Computed values

| formula | space group | functional | remark | bulk modulus [GPa] | experiment |
|---|---|---|---|---|---|
| hexagonal Bi₂Zr₆Mg | No. 189 | SevenNet-0 (machine-learned potential) | - | 93 | - |
| Hf5ZrAlAs2 | Amm2 | r2SCAN | - | 133 | - |
| tetragonal In₄CuPd₅ | No. 123 | PBEsol | - | 146 | - |
| CoCuSn4 | P4/mmm | PET-OMat-S (machine-learned potential) | - | 63 | - |
| tetragonal Sn₄PbS₅ | No. 79 | PBEsol | - | 48 | - |
| rhombohedral V₃HfC₄ | No. 166 | MACE-MPA-0 (machine-learned potential) | - | 310 | - |
| cubic In₈Ir₃Cu | No. 221 | PET-MAD-S 1.6 (machine-learned potential) | - | 100 | - |
| tetragonal TiZr₂Mg | No. 123 | PBEsol | - | 78 | - |
| orthorhombic Zn₃CuSr | No. 63 | PET-OMat-S (machine-learned potential) | - | 49 | - |
| perovskite barium metastannate | - | HSE06 | - | 160 | bulk modulus 146 GPa (cubic, ceramic) |
| Sc3BiS6 | P21/m | PET-OMat-S (machine-learned potential) | - | 69 | - |
| Cd3Hg2Te5 | Imm2 | Stillinger-Weber (force field) | - | 42 | - |
| ZnPb3S4 | Pm-3m | SevenNet-l3i5 (machine-learned potential) | - | 55 | - |
| TiNiSi-type SnPdLa | - | PET-MAD-S 1.6 (machine-learned potential) | - | 66 | - |
| tetragonal AlZn₂BaGe | No. 107 | PBEsol | - | 58 | - |
| tetragonal SnAu₄ | No. 87 | r2SCAN | - | 124 | - |
| monoclinic Al₂Ag₂TeSe₃ | No. 5 | PET-MAD-S 1.6+D3(BJ) (machine-learned potential) | - | 54 | - |
| Zr8Si | I4/mmm | MACE-MPA-0 (machine-learned potential) | doubtful: it relaxed to a cell whose proportions differ from the given one's by over 8% | 95 | - |
| ZnSiO3 | Pnc2 | PBEsol | - | 222 | ZnSiO3 (clinopyroxene P21/c): bulk modulus 68 GPa (high-pressure phase) |
| orthorhombic GaZn₃Cu | No. 63 | PBEsol | - | 96 | - |
| monoclinic Pt₄HfS₄Se₆ | No. 8 | MACE-MPA-0+D3(BJ) (machine-learned potential) | - | 52 | - |
| monoclinic In₆Cu₄IrCo | No. 12 | PBEsol | - | 124 | - |
| K2LiAlH6 | Fm-3m | SevenNet-0+D3(BJ) (machine-learned potential) | - | 37 | - |
| tetragonal Rh₅ScMg₄ | No. 123 | PBEsol | - | 132 | - |
| cubic ZnRhRuV | No. 216 | MACE-MPA-0 (machine-learned potential) | - | 220 | - |
| orthorhombic VMoW₂O₈ | No. 65 | PBEsol | doubtful | 266 | - |
| monoclinic Bi₂Ba₄KRbO₁₀ | No. 12 | MACE-MPA-0 (machine-learned potential) | - | 64 | - |
| monoclinic Bi₂Te₂Se | No. 12 | rev-vdW-DF2 | - | 32 | Bi2Te2Se (alloy, R-3m): bulk modulus 38.3 GPa (synchrotron powder diffraction) |
| WZnAl2 | I-4m2 | PBEsol | - | 159 | - |
| tetragonal Cu₁₂Pt₃Rh | No. 123 | PBEsol | - | 199 | - |
| monoclinic PbSnPd₆Mg₄ | No. 12 | PET-OMAD-S (machine-learned potential) | - | 106 | - |
| monoclinic In₂BaP₂ | No. 12 | PET-MAD-S 1.6 (machine-learned potential) | - | 52 | - |